Simulation summary

Q: What does PBEsol give for Ge<sub>3</sub>SnS<sub>3</sub>Se in R3m, no. 160 (remark: without LO-TO splitting)?
A: The highest Γ-point phonon frequency is 252 cm^-1.

Task: estimate the PBEsol result for Sc2SiTe in R3m.
Answer: formation enthalpy -0.93 eV atom⁻¹

Q: What does HSE06 give for Cs2TlGaSe6 in Cm?
A: The CBM effective mass is 0.27 m₀.

Q: What does optB88-vdW give for rock-salt scandium nitride in Fm-3m, no. 225 (-3% biaxial strain in the (110) plane) (remark: without LO-TO splitting)?
A: The highest Γ-point phonon frequency is 379 cm^-1.
Experimentally, ScN (Fm-3m) has a highest zone-centre phonon of 340.7 cm⁻¹ (film, spectroscopic ellipsometry).